Computed values

ordered HfS0.75Se1.25, 2D slab by DFT-r2SCAN -> IP 6.04 eV
Ag2 As1 Cl1 Tl2 (space group Pmn2_1), (100) facet, 6.9 Å film by DFT-PBE -> EA 3.61 eV
ordered Zr0.5Ti0.5SeTe, iodine substituting for selenium (next to 2 Ti and 1 Zr) in a sheet, 12.5% I by DFT-PBE -> electron work function 4.83 eV
Ag2 Cu1 Sn1 (space group Pmn2_1), (100) facet, 9.5 Å film by DFT-r2SCAN (remark: doubtful: it includes the strain energy of another functional's geometry) -> E_surf 0.74 J/m^2
ordered Ba0.5Sr0.5ZrO3 (space group Fm-3m) by DFT-PBE -> bulk modulus B0 151 GPa
Fe2 Ni1 Pt1 (space group Pmmm), (110) facet, 4.2 Å film by DFT-PBE (remark: doubtful: it includes the strain energy of another functional's geometry) -> E_surf 1.83 J/m^2
rock-salt AlN by DFT-PBEsol -> volume per atom 8.3 Å3/atom; vs measured: AlN (P63mc): volume = 10.43 Å³/atom (diffraction)
As1 Cd1 Co1 (space group P4/nmm), (100) facet, 10.0 Å film by MACE-MPA-0 (machine-learned potential) -> E_surf 0.58 J/m^2